Calculated properties

RbCsHOCl (P1), +1.5% biaxial strain in the (001) plane, other dimensions held
functional: GGA-PBEsol
computed E$_{g}$^dir: 3.207 eV

KMgCuS2 (P2/c)
functional: mBEEF
computed E$_{g}$^dir: 3.029 eV

ordered Hg$_{0.25}$Mg$_{0.75}$Se$_{0.25}$Te$_{0.75}$ (P3m1)
functional: HSE06 hybrid DFT
computed E$_{g}$^dir: 1.404 eV
directional harmonic mean hole mass ⟨1/m$_{h}$*⟩⁻¹: 0.283 m_0

ordered Mg$_{0.4}$Cd$_{0.6}$S (I$\bar{4}$m2)
functional: HSE06 hybrid DFT
computed E$_{g}$^dir: 2.913 eV

MgPbSeTe (R3m)
functional: HSE06 hybrid DFT
computed E$_{g}$^dir: 1.480 eV

Ag$_{2}$POF$_{5}$ (Imm2), on the lattice of Ag2AsOF5
functional: HSE06 hybrid DFT
computed E$_{g}$^dir: 3.720 eV

CdMg$_{2}$S$_{3}$ (Cc)
functional: AM05+U
computed E$_{g}$^dir: 2.534 eV

Ga$_{2}$InP$_{3}$ (Cmc2$_{1}$), +2.4% biaxial strain in the (100) plane
functional: mBJ
computed E$_{g}$^dir: 1.779 eV

digallium pentatelluride (I4/m)
functional: revM06
computed E$_{g}$^dir: 3.194 eV
measured: Ga2Te5 (I4/m): smallest direct gap 1.36 eV (film, optical absorption corrected for scattering)

titanite-type CaGe$_{2}$O$_{5}$ (C2/c), +2% biaxial strain in the (001) plane, other dimensions held
functional: HSE06 hybrid DFT
computed E$_{g}$^dir: 4.311 eV

ScSeF (P6$_{3}$/mmc)
functional: GW (G0W0@r2SCAN)
computed E$_{g}$^dir: 2.356 eV

ordered Cs$_{1.5}$Rb$_{0.5}$PdTe$_{2}$ (C2), at 1 GPa
functional: HSE06 hybrid DFT
computed E$_{g}$^dir: 1.564 eV